First-principles data

r2SCAN+D3(BJ) run on tetragonal ordered Mo0.75W0.25S3 [P4] finished: me* = 0.39 m₀
HSE06 run on tetragonal Hf-Co-Cu compound HfCo2Cu [P4/mmm] finished: total magnetic moment per atom = 0.23 μB per atom
CHGNet 0.3.0 (machine-learned potential) run on rhombohedral Ca-Y-Ir-Rh compound CaYIrRh3 [R3m], +3.6% shear strain between [0001] and [1-100] (remark: without LO-TO splitting) finished: top zone-centre optical mode = 196 cm⁻¹
HSE06 run on cubic aluminum tantalate (AlTaO4) [F-43m] finished: volume per atom = 23.5 Å³/atom [expt.: AlTaO4 (C2/m): volume 11.73 Å³/atom (diffraction)]
PBEsol run on monoclinic scandium hafnium titanium oxide (ScHfTi2O4) [P2/m] finished: theoretical Eg = 0.00 eV
HSE06 run on cubic Cu-Ag compound Cu7Ag [Fm-3m] finished: bulk modulus B0 = 122 GPa
r2SCAN run on 2H-silicon carbide (remark: without LO-TO splitting) finished: top zone-centre optical mode = 848 cm⁻¹ [expt.: SiC (3-layer polytype, F-43m): highest zone-centre phonon 795 cm⁻¹ (Raman)]
r2SCANh run on rhombohedral SiAsH [R3m], on the lattice of SiPH finished: theoretical Eg = 2.37 eV
MS2 run on monoclinic Li2PbGeS3Se [Cm] (remark: doubtful: it includes the strain energy of another functional's geometry) finished: ΔHf = -0.87 eV/atom
PBEsol run on orthorhombic dicalcium aluminate (Ca2Al2O5) [Ima2] (remark: without LO-TO splitting) finished: top zone-centre optical mode = 805 cm⁻¹
r2SCAN run on quaternary Heusler CrFeCoGe [F-43m] finished: total magnetic moment per atom = 0.75 μB per atom [expt.: saturation moment per atom 0.75 μB (polycrystal, 5 K, M(H) in a PPMS)]
r2SCAN run on monoclinic Ag2Se3Mo3O16 [C2] (remark: doubtful) finished: me* = 8.23 m₀
PET-OMAD-S (machine-learned potential) run on monoclinic KRbLi2ZrTe4 [P2] finished: volume per atom = 33.9 Å³/atom
PBEsol run on GeSe2 [C2221], on the lattice of SiSe2 finished: lowest zone-center optical phonon frequency (negative if imaginary) = -49.02 cm⁻¹
r2SCAN run on cubic gold antimonide (Au2Sb) [Fm-3m] finished: ΔHf = 0.09 eV/atom
PBEsol run on tetragonal magnesium potassium gallium sulfide (Mg2KGaS4) [I-42m], on the lattice of Mg2AgGaS4 (remark: without LO-TO splitting) finished: top zone-centre optical mode = 410 cm⁻¹